DFT results

At the SCAN level, Cu2Pt3Mo in P4/mmm shows a density of states within about 0.2 eV of the Fermi energy of 0.545 states/eV per atom.

According to HSE06, ZnHg2Cd3Te6 in P3m1 (+1.6% biaxial strain parallel to (0001)) has a theoretical band gap of 0.73 eV.

According to rev-vdW-DF2, PbHfSn2O6 in R3 has an average volume per atom of 17.8 Å^3/atom.

At the GAM level, Sc2InGa2N5 in P1 (remark: doubtful: it includes the strain energy of another functional's geometry) shows a relative energy vs. C2/m ordering of 1.217 meV per atom.

At the SCAN level, Bi2In in P6/mmm (uniaxial [1-100] strain of +1.6%, laterally clamped) (remark: doubtful) shows a mean Fermi speed of 10.59 10⁵ m/s.

At the PBEsol level, NiCu4Al5 in P3m1 shows an E_form of -0.12 eV per atom.

At the r2SCAN level, Cu2La3Ge4 in C2/m (+1.2% uniaxial deformation along [100]) shows a unit cell dimension a of 11.50 Å, a b lattice parameter of 4.234 Å, a unit-cell parameter c of 8.458 Å, a density of 6.818 g/cm³, an avg. NN distance rNN of 2.656 Å and a shortest La nearest-neighbour distance of 3.203 Å.

At the r²SCAN+D3(BJ) level, C18H12F4 in P-1 (+1% uniaxial deformation along [010]) shows a theoretical lowest direct band-gap energy E_dir of 1.591 eV.

At the PET-OMat-S (machine-learned potential) level, NbC in Immm shows an E_form of -0.52 eV per atom. When NbC (Fm-3m) is measured, the formation enthalpy is -33.3 kcal/mol.

At the MACE-MPA-0 (machine-learned potential) level, Ta7Zr in P4/mmm shows a compression modulus of 168 GPa.

At the HSE06 level, Rb2KCs3O6 in Imm2 (+1.2% biaxial strain parallel to (001)) shows an average volume per atom of 24.9 Å^3/atom.

At the PBEsol level, 21H-SiC (+1% biaxial strain parallel to (0001)) shows an average volume per atom of 10.5 Å^3/atom. As measured, unstrained SiC (R3m) has a volume of 10.33 Å³/atom (diffraction).

At the DD-PBE0 level, PbBa3S4 in P4/mmm shows a theoretical lowest direct band-gap energy E_dir of 2.269 eV.

According to r2SCAN, Ba2SrUO6 in R-3 (remark: without LO-TO splitting) has a highest-frequency Γ mode without LO–TO splitting of 722 1/cm.

According to MACE-MPA-0 (machine-learned potential), Cr2MoVN4 in P-6m2 (-1.5% biaxial strain in the (0001) plane) has an average volume per atom of 8.8 Å^3/atom.

At the r2SCAN level, MgO in Pm-3m shows an average volume per atom of 9.0 Å^3/atom. As measured, MgO (Fm-3m) has a volume of 9.33 Å³/atom (298 K, diffraction).

According to vdW-DF2, CdH2F4 in Fddd (remark: without LO-TO splitting) has a highest-frequency Γ mode without LO–TO splitting of 1438 1/cm.

At the r2SCAN level, Pd9Mn2Zr in P4/mmm (uniaxial [100] strain of +2.4%, laterally clamped) shows a net magnetization of 0.77 μ_B/atom.

According to PET-OMat-S (machine-learned potential), CuAg in P4/mmm (-0.75% uniaxial deformation along [110]) has a total energy per atom referenced to zero strain of 0.148 meV per atom and a uniaxial stress σ (positive in tension) of -0.417 GPa.

According to HSE06, chalcopyrite GaCuSe2 (-0.8% biaxial strain parallel to (110)) has an average volume per atom of 21.9 Å^3/atom. As measured, unstrained GaCuSe2 (I-42d) has a volume of 21.76 Å³/atom (293 K, diffraction).

At the PET-OMat-S (machine-learned potential) level, Pd2NiAu in P3m1 shows a compression modulus of 161 GPa.

At the PBEsol+D3 level, InAl5P2Sb4 in Cm shows a me* of 0.11 m0.

At the PBEsol level, SrPb2Te3 in Immm shows a polycrystalline transverse sound velocity of 1.778 km/s and a Debye temperature from elastic constants of 181.0 K.

According to rVV10, C5H8Te3 in C2/c has a me* of 0.77 m0.